{"compound": "zirconium orthosilicate (ZrSiO4)", "space_group": "F-43m, #216", "method": "SevenNet-0 (machine-learned potential)", "shear modulus (Hill average) [GPa]": 19.31, "Young's modulus (Hill average) [GPa]": 54.65, "elastic constant C11 [GPa]": 125.3, "elastic constant C12 [GPa]": 98.45, "elastic constant C44 [GPa]": 24.60, "Poisson's ratio (Hill average)": 0.415, "observed": "ZrSiO4 (phase not stated): shear modulus 109 GPa (isotropic average); ZrSiO4 (zircon, I41/amd): Young's modulus 206 GPa, Poisson's ratio 0.25 (298 K)"}
{"compound": "TiZrSiGe", "space_group": "Pm, #6", "system": "(001) biaxial strain, ε = -1.5%", "method": "PET-OMAD-S (machine-learned potential)", "energy relative to the unstrained cell [meV/atom]": 5.775, "mean in-plane stress, positive in tension [GPa]": -3.779}
{"compound": "Ca4SbNbS8", "space_group": "C2/m", "method": "vdW-DF-C09", "remark": "doubtful: the average over energy may be far from the value at the Fermi level itself, and can even change the other way", "density of states within about 0.4 eV of the Fermi level [states/eV per atom]": 0.205}
{"compound": "manganese monosulfide (MnS)", "space_group": "Cmc2_1, #36", "system": "under uniaxial strain of -2.25% in the [100] direction, other dimensions fixed", "method": "GGA-PBE", "net magnetic moment [μB/atom]": 0.00}
{"compound": "hexagonal GST147", "system": "under biaxial strain of +2.4% in the (0001) plane, other dimensions fixed", "method": "rVV10", "mean distance to the nearest neighbour [Å]": 3.110, "shortest distance from Ge to its first shell of neighbours [Å]": 3.104, "longest distance from Ge to its first shell of neighbours [Å]": 3.104}
{"compound": "Cd2AsF", "space_group": "R-3m, #166", "system": "under 10 GPa", "method": "GGA-PBE", "density of states within about 0.2 eV of the Fermi level [states/eV per atom]": 0.051}
{"compound": "GaAl3P4", "space_group": "P-43m, #215", "system": "(111) biaxial strain, ε = -1.6%", "method": "GGA-PBE", "calculated smallest direct gap [eV]": 1.475}
{"compound": "Ti2ZrPb3O9", "space_group": "Cmm2, #35", "system": "under 7.5 GPa", "method": "HSE", "calculated band gap [eV]": 3.36}
{"compound": "Sn6SiC5", "space_group": "Cm", "system": "at 6 GPa", "method": "r²SCAN", "volume [Å³/atom]": 16.4}
{"compound": "Cu3TeS3Cl", "space_group": "R3m, #160", "method": "WC", "mean electron effective mass [m_e]": 0.57}
{"compound": "InGa2PAs2", "space_group": "I-4m2", "method": "LDA", "hole mass (harmonic mean over directions) [m_e]": 0.063, "shear modulus (Hill average) [GPa]": 40.21, "Young's modulus (Hill average) [GPa]": 101.8, "elastic constant C11 [GPa]": 133.5, "elastic constant C12 [GPa]": 28.58}
{"compound": "SnHgPb4Te6", "space_group": "P-3m1, #164", "method": "LDA", "remark": "doubtful: the gap is so narrow that the bands may be inverted", "hole mass (harmonic mean over directions) [m_e]": 0.261}
{"compound": "MnTm2S3Se", "space_group": "Cmc2_1, #36", "method": "GGA-PBE", "formation energy [eV/atom]": -1.83}
{"compound": "CdHgZn2S4", "space_group": "P3m1", "system": "-1% biaxial strain in the (10-10) plane", "method": "Stillinger-Weber (force field)", "energy relative to the unstrained cell [meV/atom]": 1.996, "mean in-plane stress, positive in tension [GPa]": -1.466}
{"compound": "δ-niobium mononitride", "system": "in the unit cell of ZrN", "method": "GGA-PBEsol", "density of states within about 0.2 eV of the Fermi level [states/eV per atom]": 0.526, "mean Fermi velocity [10⁵ m/s]": 7.787, "shear modulus (Hill average) [GPa]": 92.13, "Young's modulus (Hill average) [GPa]": 238.0, "elastic constant C11 [GPa]": 380.2, "elastic constant C12 [GPa]": 95.80, "observed": "unstrained NbN (Fm-3m): shear modulus 165 GPa (Voigt average of elastic constants measured by neutron scattering), C11 608 GPa (295 K, neutron scattering), C12 134 GPa (295 K, neutron scattering); unstrained NbN (cubic, Fm-3m): Young's modulus 360 GPa (298 K)"}
{"compound": "MoSnS2Se2", "space_group": "P2/m, #10", "method": "GGA-PBEsol", "density of states within about 0.2 eV of the Fermi level [states/eV per atom]": 0.574}
{"compound": "SbVS4", "space_group": "P3m1, #156", "method": "PBE+D3(BJ)", "volume [Å³/atom]": 19.9}
{"compound": "AlGa3B2N6", "space_group": "Cm, #8", "system": "under 2.5 GPa", "method": "r2SCAN+D3(BJ)", "remark": "doubtful", "hole mass (harmonic mean over directions) [m_e]": 0.736}
{"compound": "SiSn", "space_group": "Fm-3m, #225", "method": "GGA-PBEsol", "volume [Å³/atom]": 21.8}
{"compound": "Co4Bi2O9", "space_group": "Pbam, #55", "method": "PBE+U", "volume [Å³/atom]": 12.6}
{"compound": "paraelectric SBT", "space_group": "I4/mmm, #139", "system": "under 6 GPa", "method": "r²SCAN", "mean electron effective mass [m_e]": 0.44}
{"compound": "tetragonal hafnium dioxide", "method": "AM05", "remark": "doubtful: it includes the strain energy of another functional's geometry", "formation energy [eV/atom]": -3.43, "observed": "HfO2 (phase not stated): formation enthalpy -271 kcal/mol (298 K)"}
{"compound": "niobium disulphide (NbS2)", "system": "freestanding sheet, ΔL/L0 = +3% along the in-plane direction orthogonal to a shortest lattice vector, other dimensions clamped", "method": "PET-OMAD-S (machine-learned potential)", "energy relative to the unstrained cell [meV/atom]": 7.296, "uniaxial stress, positive in tension [N/m]": 2.337}
{"compound": "MgGeO2", "space_group": "Cmc21", "system": "+1.5% uniaxial strain along [010], other dimensions held", "method": "rev-vdW-DF2", "hole mass (harmonic mean over directions) [m_e]": 1.002, "energy relative to the unstrained cell [meV/atom]": 0.601, "uniaxial stress, positive in tension [GPa]": 1.379}